formula  space group  functional  remark  E_form [eV per atom]  measured
Na2SrSnCl6  R3  DFT (LDA)  -  -1.91  -
La2GaAl2Ge  P-6m2  r²SCAN+SOC  doubtful: it includes the strain energy of another functional's geometry  -0.76  -
Bi2Sr2O7  Imma  DFT-r2SCAN  -  -1.88  -
MnSi2  P4/mmm  DFT-r2SCAN  -  -0.20  -
Cu2Co  C2/m  DFT-PBEsol  -  0.16  -
MoTiSSe3  P3m1  rVV10  -  -0.86  -
HfAg2BaSe3S  P1  AM05  -  -1.00  -
RuIr3  P4/mmm  RPA@r²SCAN  -  -0.03  -
Li3AsSe3S  Cm  PET-MAD-S 1.6 (machine-learned potential)  -  -0.87  -
AuPtRhTi  Pmmm  PET-OMAD-S (machine-learned potential)  -  -0.65  -
Zr2SSeTe2  P3m1  r²SCAN+D3(BJ)-ATM  -  -1.39  -
SnInAg  Ima2  DFT (LDA)  -  -0.03  -
Mg2RhAu4  I4/mmm  DFT-HSE06  -  -0.41  -
AuCuBa2O4  P4/mmm  DFT-PBEsol  -  -1.62  -
KRb2InF4  Pm  PET-MAD-S 1.6 (machine-learned potential)  -  -2.65  -
PbSrO3  R-3  DFT (LDA)  -  -2.07  PbSrO3 (Pnma): formation enthalpy = -949.4 kJ/mol (powder, 298.15 K, isoperibol solution calorimetry in 6M HCl)